Computed values

DFT (PBEsol) gives In<sub>3</sub>Ga<sub>3</sub>PAs<sub>5</sub> in Cm an incompressibility of 62 GPa.
r2SCAN+rVV10 predicts that PtSCl<sub>2</sub> in P-1 has an incompressibility of 23 GPa.
DFT (r2SCAN) gives Zn<sub>2</sub>AlGa<sub>3</sub>Se<sub>8</sub> in R-3m an incompressibility of 74 GPa.
BEEF-vdW predicts that YBiO<sub>2</sub>I<sub>2</sub> in P4mm has an incompressibility of 24 GPa.
MACE-MPA-0 (machine-learned potential) gives SrCa<sub>5</sub>HfO<sub>8</sub> in Immm an incompressibility of 100 GPa.
DFT (LDA) predicts that Cd4Hg2SeSTe4 in C222 has an incompressibility of 54 GPa.
DFT (r2SCAN) gives Ta<sub>6</sub>Mo<sub>3</sub>W<sub>2</sub>Co in Immm an incompressibility of 244 GPa.
PET-OMat-S (machine-learned potential) gives TiSiNbGe<sub>3</sub> in C2 an incompressibility of 130 GPa.
PET-OMat-S (machine-learned potential) gives CoSi in R-3m an incompressibility of 201 GPa. In experiments on CoSi (P213), the bulk modulus is 207 GPa.
GFN1-xTB (tight binding) predicts that InGa<sub>5</sub>P<sub>6</sub> in Pmm2 has an incompressibility of 72 GPa.
EAM (force field) predicts that Ti<sub>2</sub>CoNiPt<sub>4</sub>Al<sub>4</sub> in Cm has an incompressibility of 160 GPa.
DFT (PBEsol) gives PbSn2HgTe4 in P2/m an incompressibility of 47 GPa.